Calculations on Pt₅PdGe₂Si (space group Amm2, orthorhombic) (at 3 GPa) with PET-OMat-S (machine-learned potential) yield a mean atomic volume of 15.2 Å3/atom.

With PET-OMat-S+D3(BJ) (machine-learned potential), we obtain for WMoSSe3 (space group Cm) (-1.6% biaxial strain in the (100) plane) a mean atomic volume of 18.9 Å3/atom.

With GGA-PBE, we obtain for InGaAlN₃ (space group Cm, monoclinic) (+2.4% axial strain in the [100] direction) a mean atomic volume of 12.8 Å3/atom.

With GGA-PBEsol, we obtain for ZrMoP (space group P6̄2m, hexagonal) (+1.6% biaxial strain parallel to (0001)) a mean atomic volume of 15.9 Å3/atom.

Calculations on Ga3AlN4 (space group R-3m) (+1.5% biaxial strain in the (0001) plane) with GGA-PBE yield a mean atomic volume of 9.7 Å3/atom.

Experimentally, Ni (Fm-3m) has a volume of 10.94 Å³/atom (diffraction). With GGA-PBEsol, we obtain for body-centered cubic Ni a mean atomic volume of 10.5 Å3/atom.

With SCAN, we obtain for MgSnN2 (space group R3m) a mean atomic volume of 14.0 Å3/atom.

Calculations on Cu2H2OS (space group Pm) (-0.8% biaxial strain in the (001) plane) with GGA-PBE yield a mean atomic volume of 11.8 Å3/atom.

With PET-MAD-S 1.6 (machine-learned potential), we obtain for ordered Hg₀.₂₅Cd₀.₇₅S (space group Pm, monoclinic) (at 4.5 GPa) a mean atomic volume of 23.9 Å3/atom.

Calculations on BaCaSn₂O₆ (space group Amm2, orthorhombic) with GGA-PBEsol yield a mean atomic volume of 13.6 Å3/atom.

Calculations on ordered Mg₀.₂₅Zn₀.₇₅O (space group P3m1, trigonal) (-0.5% biaxial strain parallel to (101̄0)) with rigid-ion Morse (force field) yield a mean atomic volume of 11.7 Å3/atom.

In the lab, unstrained BiFeO3 (R3c) shows a volume of 12.40 Å³/atom (10 K, diffraction). Calculations on rhombohedral BiFeO3 (space group R3c) (+3% biaxial strain in the (0001) plane) with CHGNet 0.3.0 (machine-learned potential) yield a mean atomic volume of 13.3 Å3/atom.

With SevenNet-l3i5 (machine-learned potential), we obtain for RuCo₃NiSi₁₀ (space group Imm2, orthorhombic) (+2% biaxial strain parallel to (001)) (remark: doubtful: it relaxed to a cell whose proportions differ from the given one's by over 8%) a mean atomic volume of 13.4 Å3/atom.

When MgTiO3 (R-3) is measured, the volume is 10.25 Å³/atom (diffraction). With MACE-MPA-0 (machine-learned potential), we obtain for MgTiO₃ (space group R3m, rhombohedral) a mean atomic volume of 12.1 Å3/atom.

Calculations on Ge5C (space group I-4m2) with GFN1-xTB (tight binding) yield a mean atomic volume of 20.2 Å3/atom.

Calculations on ordered GeTe₀.₂₅Se₀.₇₅ (space group R3m, rhombohedral) (+2.4% axial strain in the [0001] direction) with PET-MAD-S 1.6 (machine-learned potential) (remark: doubtful: it relaxed to a cell whose proportions differ from the given one's by over 8%) yield a mean atomic volume of 25.7 Å3/atom.

With PET-OMat-S (machine-learned potential), we obtain for SnSi₂Ge₃ (space group I4̄m2, tetragonal) a mean atomic volume of 24.4 Å3/atom.

Calculations on Na₂NbAsO₆ (space group R32, rhombohedral) with MACE-MPA-0+D3(BJ) (machine-learned potential) yield a mean atomic volume of 14.0 Å3/atom.

Calculations on BaMgHfTiO6 (space group Pmmm) with GGA-PBEsol yield a mean atomic volume of 12.8 Å3/atom.

With EAM (force field), we obtain for TiCoAl₂ (space group I4/mmm, tetragonal) (remark: doubtful: it relaxed to a cell whose proportions differ from the given one's by over 8%) a mean atomic volume of 15.9 Å3/atom.

With PET-OMat-S (machine-learned potential), we obtain for Sr₂TiNbO₆ (space group P4/mmm, tetragonal) (-3% biaxial strain parallel to (001)) a mean atomic volume of 12.5 Å3/atom.

Calculations on CuSbOS (space group R3m) (at 2 GPa) with SevenNet-0 (machine-learned potential) yield a mean atomic volume of 17.6 Å3/atom.

Calculations on ordered MnS₀.₅Se₀.₅ (space group R3̄m, rhombohedral) (+2.4% biaxial strain parallel to (112̄0)) with MACE-MPA-0 (machine-learned potential) (remark: not the ground state) yield a mean atomic volume of 19.1 Å3/atom.

Calculations on In3GaPSb3 (space group Pmm2) (+0.75% biaxial strain in the (001) plane) with MACE-MPA-0 (machine-learned potential) yield a mean atomic volume of 32.1 Å3/atom.